First-principles data

crystal, space group, system, expt., theory, remark, result
monoclinic Mg5HfO4(BO3)2, P2/m, -, -, DFT-r2SCAN, -, D_calc 4.44 g/cm^3; energy relative to the most stable decomposition products 53 meV atom⁻¹; cohesive energy per atom 6.10 eV/atom
CdZnSeS, R3m, -, -, "an optimally tuned hybrid (PBE-based, with a spin-orbit correction)", -, min. direct gap minus E_g (optimally tuned hybrid DFT) 0.00 eV
cubic AgIn, Pm-3m, -, -, "r2SCAN+rVV10, from the Fermi surface", -, average plasma frequency ω_p 9.11 eV
tetragonal ReCuAl2, P4/mmm, -, -, DFT-r2SCAN, -, enthalpy of formation -0.22 eV/atom
RaBaSrPbTe4, Pmma, -, -, r2SCAN+rVV10, -, D_calc 6.01 g/cm^3; cohesive energy per atom 4.00 eV/atom
trigonal ScCuZnP2, P3m1, temperature: 300, -, "Boltzmann equation in PET-MAD, on a structure that the potential relaxed and DFT didn't", -, "ratio of coherences' conductivity κ_C to total lattice thermal conductivity at room temperature (Boltzmann equation, machine-learned force field) 3.75 %; fractional four-phonon scattering rate Γ_4/Γ_tot of heat-carrying phonons at room temperature from the Boltzmann transport equation (BTE) using an ML interatomic potential 20.4 %; phonon mean-free-path at a normalised accumulated thermal conductivity of 0.5 at room temperature (Peierls–Boltzmann equation, ML interatomic potential) 26.1 nm; 300 K lattice thermal conductivity (LTC) along a from the Peierls–Boltzmann equation using a machine-learned potential 3.90 W/m-K; κ_ph,b (300 K, MLIP + BTE) 3.90 W/m-K; c-axis lattice thermal conductivity at room temperature from the Boltzmann transport equation with a machine-learned potential 2.94 W/m-K"
monoclinic KNa3InGa3BiSb15(100) surface, Pm, -, -, r2SCAN+rVV10, may be polar, E_surf 0.55 J/m²
orthorhombic CoVO4, Cmcm, -, -, r2SCAN+rVV10, -, D_calc 4.61 g/cm^3; energy relative to the most stable decomposition products 18 meV atom⁻¹; cohesive energy per atom 5.54 eV/atom
tetragonal Ag2HgSiTe4, I-42m, -, -, r2SCAN+rVV10, -, volume 31.0 Å³ per atom
tetragonal LaMg2NbN4, I-42m, -, -, DFT-r2SCAN, -, bulk modulus K 118 GPa
tetragonal GaBP2, P-4m2, "temperature: 300, grain: 20", -, DFT-r2SCAN, -, "maximum directional lattice thermal conductivity at room temperature from the Boltzmann transport equation with r2SCAN 91.17 W/m-K; average lattice thermal conductivity κ_L at room temperature without isotope scattering (Boltzmann transport equation, r2SCAN) 88.27 W/m-K; four-phonon scattering rate of heat-carrying phonons normalized to their total rate at room temperature (Boltzmann equation, r2SCAN functional) 4.4 %; thermal-conductivity-weighted median phonon mean free path at room temperature from r2SCAN BTE calculations 278.5 nm; lattice contribution to the thermal conductivity along a at room temperature (Boltzmann transport, r2SCAN functional) 91.17 W/m-K; lattice thermal cond. κ_latt ∥ b (T = 300 K, r2SCAN, Boltzmann eq.) 91.17 W/m-K"
tetragonal Co4Be2GeSi, P4/mmm, -, -, DFT-r2SCAN, -, bulk modulus K 226 GPa
hexagonal Zr6RuAl2(0001) surface, P-62m, -, -, DFT-r2SCAN, -, E_surf 1.82 J/m²
monoclinic Ba5Bi6O18, C2/m, -, -, "r2SCAN, from the optical spectrum", -, Drude plasma frequency 3.24 eV
rhombohedral silver niobium oxide, R3c, -, "AgNbO3 (Pbcm): static permittivity = 120 (powder, dielectric measurement at 1 MHz)", r2SCAN+rVV10, -, total (electronic + ionic) dielectric constant 55.2
MgAl2Si3O10, P-1, -, -, DFT-r2SCAN, -, enthalpy of formation -3.07 eV/atom
rhombohedral InGeS, R-3m, -, -, r2SCAN+rVV10, -, D_calc 4.81 g/cm^3; energy relative to the most stable decomposition products 22 meV atom⁻¹; cohesive energy per atom 3.72 eV/atom
trigonal Sc2NbC2Se(01-13) surface, P-3m1, -, -, DFT-r2SCAN, -, workfunction 4.05 eV
triclinic NaAlSi6O(CN2)4N6, P1, -, -, "PBE0, of the electrons alone, at long wavelengths", -, birefringence δ 0.298; refractive index n 1.719
Zr2P4O13S, C2, (11-1) surface, -, r2SCAN+rVV10, may be polar, E_surf 1.32 J/m²
beta-diindium triselenide, -, carriers: both, -, DFT-HSE06, -, minimum same-k energy spacing between the topmost valence band and the next near the valence band maximum in HSE06 0.30 eV; HSE06 contrast between electron and hole directions 3.4; heavier-carrier mean m* from HSE06 0.58 m_0
orthorhombic Sn4O2IBrF2, Pmna, -, -, MS2, -, net spin moment 0.00 μ_B/atom
BaGe2PN5, Pna21, -, -, r2SCAN+rVV10, -, volume 13.2 Å³ per atom
orthorhombic Cs3VTe3S, Pnma, -, -, r2SCAN+rVV10, -, volume 41.0 Å³ per atom